With r²SCAN-L, we obtain for Sn2GeC5 (P3m1, no. 156) a volume of 12.8 Å³ per atom.
With r²SCAN+rVV10, we obtain for 2H-BaNiO3 (P63/mmc) (-3% uniaxial strain along [0001]) a volume of 12.7 Å³ per atom. As measured, unstrained BaNiO3 (P63/mmc) has a volume of 13.20 Å³/atom (diffraction).
Calculations on ScTe (scandium monotelluride) (P63/mmc, no. 194) (pressure: 4.5 GPa) with GGA-PBEsol yield a volume of 23.0 Å³ per atom. Measurements on ScTe (P63/mmc) at ambient pressure find a volume of 24.71 Å³/atom (293 K, diffraction).
Calculations on Si2CSn (Fmm2, no. 42) with r2SCAN meta-GGA yield a volume of 18.7 Å³ per atom.
With r2SCAN meta-GGA, we obtain for GaHg2CuTe3S (Cm, no. 8) a volume of 28.7 Å³ per atom.
Calculations on Al2Ga2N3As (Cm) with vdW-DF3-opt2 yield a volume of 13.6 Å³ per atom.
With DFT-LDA, we obtain for BeK2Rb2P2 (R3m, no. 160) a volume of 31.4 Å³ per atom.
Calculations on cubic calcium difluoride (initial structure: fluorite) with MS-PBEl yield a volume of 14.2 Å³ per atom. As measured, it has a volume of 13.59 Å³/atom (diffraction).